Simulation summary

PBE gives Ga2AsSb (Pmm2) (-2% biaxial strain in the (001) plane) an energy relative to the unstrained structure of 6.371 meV atom⁻¹ and an average in-plane stress (tensile positive) of -1.905 GPa.
PET-MAD-S 1.6 (machine-learned potential) gives Ta2S5 (I4/mmm) an enthalpy of formation of -0.62 eV/atom.
AM05 gives TaWCo6 (P-6m2) a DOS within ~0.2 eV of EF of 0.977 states/eV per atom.
EAM (force field) predicts that fcc Au (+3% (001) biaxial strain) has a volume of 16.8 Å3/atom. Experiment gives unstrained Au (Fm-3m) a volume of 16.96 Å³/atom (diffraction).
SevenNet-l3i5 (machine-learned potential) gives CsRbZrCl6 (F-43m) a volume of 33.4 Å3/atom.
r2SCAN gives Zn2HgS2Se (Cm) a G_VRH of 25.96 GPa, an E_VRH of 68.98 GPa, a ν (Hill average) of 0.329, a longitudinal wave velocity of the polycrystalline aggregate of 4.178 km s⁻¹ and a vt (polycrystal) of 2.110 km s⁻¹.
MACE-MPA-0 (machine-learned potential) predicts that cubic perovskite KBiO3 (Pm-3m) has an incompressibility of 77 GPa.
PBE gives Mg2SnGeN4 (Pc) (+2% biaxial strain parallel to (001), zero out-of-plane strain) a computed Eg^dir of 1.736 eV.
PBEsol predicts that Ca2NH (P-3m1) has a volume of 15.8 Å3/atom. Experiment gives Ca2NH (Fd-3m) a volume of 16.28 Å³/atom (293 K, diffraction).
PBEsol gives CoCu3Al3 (Imm2) (+2.25% biaxial strain in the (100) plane, other dimensions held) an avg. NN distance rNN of 2.513 Å, a shortest Co–neighbor distance in the first coordination shell of 2.437 Å and a largest Co–ligand distance in the first coordination shell of 2.778 Å.
PBE+U gives ordered Ge0.5Si0.5O2 (Cmmm) a computed Eg^dir of 2.741 eV.
PBEsol gives PbSiGe2 (R3m) a volume of 26.3 Å3/atom.